DFT results

crystal  symmetry  case  method  remark  result  experiment
SnCdPb₂S₄  Pmm2  -  HSE  -  theoretical smallest direct gap 0.163 eV  -
AgAsF4  Pmn21  -  HSE06@PBE  -  theoretical smallest direct gap 4.252 eV  -
Mg4HgPbSe4Te2  Cm  +3% biaxial strain in the (010) plane  SCAN+rVV10  -  theoretical smallest direct gap 1.466 eV  -
Se₂S  P2₁  -2.4% biaxial strain parallel to (001)  DD-PBE0  -  theoretical smallest direct gap 2.423 eV  -
InCdRbI₄Br₂  C2  -1.5% biaxial strain parallel to (001)  GLLB-SC  -  theoretical smallest direct gap 3.679 eV  -
InAl₅Sb₂As₄  P3m1  -  HSE  -  theoretical smallest direct gap 1.262 eV; median energy of the optical transitions 4.645 eV  -
YScO4  Cm  +1% biaxial strain in the (001) plane  HSE  -  theoretical smallest direct gap 5.575 eV; hole mass (harmonic mean over directions) 1.756 m_e; energy relative to the unstrained cell 1.742 meV/atom; mean in-plane stress, positive in tension 2.667 GPa  -
Al₂Ga₃InAs₂Sb₄  P1  uniaxial strain ∥ [010]: +2%, transverse dimensions constant  HSE  -  theoretical smallest direct gap 0.836 eV; energy relative to the unstrained cell 4.079 meV/atom; uniaxial stress, positive in tension 2.283 GPa  -
stishovite (SiO2)  P42/mnm  -  r²SCAN  -  theoretical smallest direct gap 6.483 eV  optical gap 8.75 eV (single crystal, 290 K, optical absorption threshold)
Sr2BiTaO6  Fm-3m  -  DD-r2SCANH  -  theoretical smallest direct gap 3.890 eV  -
ZnMg₂As₂  Ibam  -  HSE  doubtful  theoretical smallest direct gap 0.393 eV  -
C₂₂H₁₇N  C2  -  non-SCC DFTB+LJ (tight binding)  -  theoretical smallest direct gap 3.592 eV  -
IrCoV₂Si₂  P4̄m2  uniaxial strain ε = -1% along [110]  GGA-PBEsol  doubtful: the gap is so narrow that the bands may be crossed or inverted  theoretical smallest direct gap 0.383 eV  -
C  C2/m  -  DSH  -  theoretical smallest direct gap 6.326 eV  C (diamond, Fd-3m): smallest direct gap 7.02 eV (single crystal, 295 K, reflectance)
Sc₂O₃  R3m  -  HSEsol  -  theoretical smallest direct gap 5.196 eV  Sc2O3 (Ia-3): band gap 6.0 eV (approximate)
TiHf₄S₅Se₅  P3m1  -  r2SCANh  doubtful: the run may have ended in a false, metastable or unconverged electronic or spin state  theoretical smallest direct gap 0.574 eV  -
spinel Mg₂GeO₄  -  -  GGA-PBEsol  -  theoretical smallest direct gap 3.232 eV  Mg2GeO4 (spinel, Fd-3m): optical gap 5.1 eV (film, spectroscopic ellipsometry)
Zr₂Hf₂S₇Se  P3m1  uniaxial strain ε = -1% along [0001]  HSE12  -  theoretical smallest direct gap 2.152 eV  -
LiTaS3  Pnma  +2% biaxial strain in the (010) plane  evGW0@r2SCAN  -  theoretical smallest direct gap 1.924 eV  -
ordered Hf₀.₂₅Zr₀.₇₅Se₃  Cm  uniaxial strain ∥ [010]: +3%, transverse dimensions constant  r2SCANh  -  theoretical smallest direct gap 1.658 eV  -
InSiTe₃  P3̄1m  -  r²SCAN  -  theoretical smallest direct gap 0.958 eV  -
CrP2  P-6m2  -  HSE  -  theoretical smallest direct gap 0.550 eV; hole mass (harmonic mean over directions) 0.467 m_e  -
CsICl₆  R3̄  -3% biaxial strain parallel to (0001)  HSE  -  theoretical smallest direct gap 3.390 eV; median energy of the optical transitions 5.862 eV; energy relative to the unstrained cell 2.795 meV/atom; mean in-plane stress, positive in tension -0.385 GPa  -
PbCd2SeTe2  Cm  -  WC  -  theoretical smallest direct gap 1.549 eV  -